{"compound": "Cu3Ga3SiSe8", "space_group": "P-4", "system": "Ag substituting for Cu (site 2 of 2), 1 in 6", "method": "HSE06", "theoretical widest gap near the Fermi level [eV]": 1.978, "theoretical gap between filled and empty levels [eV]": 1.978}
{"compound": "rhombohedral Sc2In3N5", "space_group": "R3m", "method": "HSE06", "theoretical widest gap near the Fermi level [eV]": 1.802, "theoretical gap between filled and empty levels [eV]": 1.802}
{"compound": "lithium niobite (LiNbO2)", "system": "lithium-site manganese (MnLi), 1/8 substitution", "method": "HSE06", "theoretical widest gap near the Fermi level [eV]": 2.082, "theoretical gap between filled and empty levels [eV]": 0.000, "net spin moment of the cell [μB]": 4, "largest spin moment on one atom [μB]": 4.332}
{"compound": "triclinic BiTaO4", "system": "bismuth-site arsenic (AsBi) (site 1 of 2), 1/4 substitution", "method": "DD-RSH-CAM", "theoretical widest gap near the Fermi level [eV]": 4.763, "theoretical gap between filled and empty levels [eV]": 4.763, "experiment": "undoped BiTaO4 (P-1): band gap 2.77 eV (powder, UV-visible diffuse reflectance)"}